Calculated properties

β-Y2Si2O7 | DD-PBE0 | calculated widest gap in the density of states around E_F: 8.126 eV | calculated occupied-unoccupied gap: 8.126 eV
KNaPH (P3m1, no. 156) | DFT-HSE06 | calculated widest gap in the density of states around E_F: 1.851 eV | calculated occupied-unoccupied gap: 1.851 eV
CuBS2 (I-42d, no. 122), platinum atom occupying a boron lattice site (PtB), 1 in every 8 substituted | HSE12s | calculated widest gap in the density of states around E_F: 1.478 eV | calculated occupied-unoccupied gap: 0.667 eV | M_tot per cell: 1 μ_B | maximum local spin moment: 0.355 μ_B; vs expt.: undoped CuBS2 (I-42d): band gap 3.61 eV (powder, UV-Vis diffuse reflectance)
RbK2I3 (Immm, no. 71), barium atom occupying a potassium lattice site (BaK), 1 in every 10 substituted | DFT-PBEsol (remark: doubtful: it relaxed to a cell whose proportions differ from the given one's by over 8%) | calculated widest gap in the density of states around E_F: 3.794 eV | calculated occupied-unoccupied gap: 0.000 eV
SnGe4SiN8 (I-4, no. 82) | DFT-HSE06 | calculated widest gap in the density of states around E_F: 3.225 eV | calculated occupied-unoccupied gap: 3.225 eV
Sc2InN3 (C2/c, no. 15), neutral vacancy on the scandium sublattice (VSc) (site 2 of 2), 36-site supercell | DFT (LDA) (remark: doubtful: a missing or small moment may come from starting with too little spin, or none) | calculated widest gap in the density of states around E_F: 1.598 eV
SnSb2Te4 (R-3m) | r2SCANh | calculated widest gap in the density of states around E_F: 0.614 eV | calculated occupied-unoccupied gap: 0.614 eV
Ga4Al3As6Sb (R3m, no. 160), germanium atom occupying a gallium lattice site (GeGa) (site 1 of 4), 1 in every 12 substituted | LC-ωPBE (remark: doubtful) | calculated widest gap in the density of states around E_F: 0.667 eV | M_tot per cell: 0.500 μ_B | maximum local spin moment: 0.055 μ_B
SrPdF6 (R-3, no. 148) | DFT-HSE06 | calculated widest gap in the density of states around E_F: 4.526 eV | calculated occupied-unoccupied gap: 4.526 eV
In6P5As (Pm, no. 6), silicon atom occupying a phosphorus lattice site (SiP) (site 2 of 5), 1 in every 10 substituted | DFT-HSE06 | calculated widest gap in the density of states around E_F: 0.888 eV | calculated occupied-unoccupied gap: 0.000 eV
As2Se3 (C2/m, no. 12), tellurium atom occupying an arsenic lattice site (TeAs) (6-fold site), 1 in every 12 substituted | DFT-HSE06 | calculated widest gap in the density of states around E_F: 0.800 eV | calculated occupied-unoccupied gap: 0.000 eV; vs expt.: undoped As2Se3 (amorphous): optical gap 1.76 eV (300 K, liquid quenched)
BaWN3 (C2/m, no. 12), oxygen atom occupying a nitrogen lattice site (ON) (next to 1 N), 1 in every 18 substituted | OFR2 | calculated widest gap in the density of states around E_F: 0.647 eV | calculated occupied-unoccupied gap: 0.000 eV
Cs2PaF7 (C2/c, no. 15), neutral vacancy on the fluorine sublattice (VF) (site 1 of 4), 40-site supercell | PBEsol0 | calculated widest gap in the density of states around E_F: 5.834 eV | calculated occupied-unoccupied gap: 0.717 eV | M_tot per cell: 1 μ_B | maximum local spin moment: 0.578 μ_B
MgSc2SnN4 (Pmm2, no. 25), neutral vacancy on the scandium sublattice (VSc) (site 2 of 2), 32-site supercell | DFT-r2SCAN | calculated widest gap in the density of states around E_F: 0.378 eV | calculated occupied-unoccupied gap: 0.000 eV
InGa5P6 (R3), Cd substituting for In, 1 in 4 | DFT-HSE06 | calculated widest gap in the density of states around E_F: 1.936 eV | calculated occupied-unoccupied gap: 0.000 eV
Cd6HgS4Se3 (R3m, no. 160) | PBEsol+D3(BJ)+U | calculated widest gap in the density of states around E_F: 0.310 eV | calculated occupied-unoccupied gap: 0.310 eV
CuSi2P3 (Cc, no. 9) | DFT (LDA) | calculated widest gap in the density of states around E_F: 0.290 eV | calculated occupied-unoccupied gap: 0.290 eV
Ag3MnP2O8 (P-1, no. 2), neutral vacancy on the oxygen sublattice (VO) (site 4 of 4), 42-site supercell | DFT-r2SCAN | calculated widest gap in the density of states around E_F: 0.856 eV | calculated occupied-unoccupied gap: 0.856 eV
InNbO4 (P2/c, no. 13), ruthenium atom occupying an indium lattice site (RuIn), 1 in every 4 substituted | DFT-PBEsol (remark: doubtful) | calculated widest gap in the density of states around E_F: 1.434 eV
Rb3KS2 (P-4m2, no. 115), bismuth atom occupying a sulfur lattice site (BiS), 1 in every 8 substituted | PBEsol+D3(BJ) | calculated widest gap in the density of states around E_F: 0.836 eV | calculated occupied-unoccupied gap: 0.043 eV
Mg5MnS6 (C2/m, no. 12), selenium atom occupying a sulfur lattice site (SeS) (site 1 of 2), doped with 4.17% selenium | DFT-HSE06 | calculated widest gap in the density of states around E_F: 3.038 eV | calculated occupied-unoccupied gap: 3.038 eV | M_tot per cell: 20 μ_B | maximum local spin moment: 4.579 μ_B
rock-salt PbSe, hafnium atom occupying a lead lattice site (HfPb), doped with 3.7% hafnium | DD-r2SCANH | calculated widest gap in the density of states around E_F: 1.009 eV | M_tot per cell: 0.000 μ_B | maximum local spin moment: 0.000 μ_B; vs expt.: undoped PbSe (Fm-3m): band gap 0.27 eV (powder, diffuse reflectance)
Al4PAsSb2 (I-4), neutral As vacancy, 40-atom cell | r2SCAN+D3(BJ) | calculated widest gap in the density of states around E_F: 0.430 eV | calculated occupied-unoccupied gap: 0.000 eV
α-quartz SiO2 (P3_221, no. 154) | DFT-HSE06 | calculated widest gap in the density of states around E_F: 7.693 eV | calculated occupied-unoccupied gap: 7.693 eV; vs expt.: band gap 8.9 eV (α-quartz)